Computed values

When Sc2Zr3S7 (No. 2) is calculated with PBEsol, the volume is 19.2 Å³/atom.
We ran r2SCAN+rVV10 on Cd(OH)Br (R3m) and found that its volume is 16.0 Å³/atom.
We ran r2SCAN+rVV10 on RbPbBi (No. 44) and found that its volume is 37.3 Å³/atom.
We ran r2SCAN+rVV10 on GaAlSb2 (R3m) and found that its volume is 28.8 Å³/atom.
When Cs2K2CdP2 (No. 166) is calculated with r2SCAN+rVV10, the volume is 39.8 Å³/atom.
We ran PBEsol on Sc4GeSi3 (Pmm2) and found that its volume is 17.9 Å³/atom.
When CsH3P2O6 (No. 2) is calculated with r²SCAN, the volume is 14.3 Å³/atom.
When BaGaN (No. 129) is calculated with r2SCAN+rVV10, the volume is 21.6 Å³/atom.
Experiment gives InVO4 (Cmcm) a volume of 13.53 Å³/atom (diffraction). We ran r2SCAN+rVV10 on InVO4 (indium orthovanadate) (No. 63) and found that its volume is 13.3 Å³/atom.
We ran r²SCAN on Li2Pt2H3 (No. 47) and found that its volume is 9.1 Å³/atom.
We ran r²SCAN on LiDyPb2 (No. 123) and found that its volume is 25.2 Å³/atom.
When CaTi3N4 (No. 166) is calculated with r²SCAN, the volume is 10.4 Å³/atom.
We ran r²SCAN on Zr3Al2 (No. 136) and found that its volume is 20.5 Å³/atom.
When NaSn2Br5 (C2/c) is calculated with r2SCAN+rVV10, the volume is 30.0 Å³/atom.
We ran r2SCAN+rVV10 on K2YScSe4 (No. 10) and found that its volume is 27.1 Å³/atom.
We ran r2SCAN+rVV10 on ThSe2Cl2 (No. 12) and found that its volume is 29.4 Å³/atom.
When MgTi2NH (No. 160) is calculated with r²SCAN, the volume is 11.6 Å³/atom.
We ran r²SCAN on RbBaCuZrO4 (No. 129) and found that its volume is 17.2 Å³/atom.
We ran r²SCAN on MgPt4Ga4 (No. 166) and found that its volume is 16.0 Å³/atom.
We ran r²SCAN on PdCuBe3Al (No. 160) and found that its volume is 10.4 Å³/atom.
When KNa2Tl2 (R-3m) is calculated with r²SCAN, the volume is 30.2 Å³/atom.
Experiment gives RbGa7 (R-3m) a volume of 22.46 Å³/atom (diffraction). We ran r²SCAN on RbGa7 (R-3m) and found that its volume is 22.5 Å³/atom.
Experimentally, AlAsO4 (P3121) has a volume of 13.63 Å³/atom (293 K, diffraction). When AlAsO4 (P2/c) is calculated with r²SCAN, the volume is 8.8 Å³/atom.
We ran r²SCAN on Na3Be2(N3)N2 (No. 41) and found that its volume is 11.7 Å³/atom.
We ran r2SCAN+rVV10 on Ba3Hf3GeS10 (No. 2) and found that its volume is 25.0 Å³/atom.
We ran r2SCAN+rVV10 on In2AsSeI (No. 31) and found that its volume is 32.2 Å³/atom.
When ThPaPt2 (No. 14) is calculated with r²SCAN, the volume is 23.5 Å³/atom.
We ran r²SCAN on CeNiZn (P-62m) and found that its volume is 18.0 Å³/atom.
When TiMoB4 (No. 191) is calculated with PBEsol, the volume is 8.5 Å³/atom.
As measured, Lu2Ni3B6 (Cmmm) has a volume of 10.29 Å³/atom (diffraction). We ran r²SCAN on Lu2Ni3B6 (No. 65) and found that its volume is 10.1 Å³/atom.
We ran r²SCAN on K3V(O2)4 (potassium tetraperoxovanadate(V)) (No. 121) and found that its volume is 14.2 Å³/atom.
We ran rev-vdW-DF2 on Bi4Te2S (No. 166) and found that its volume is 32.3 Å³/atom.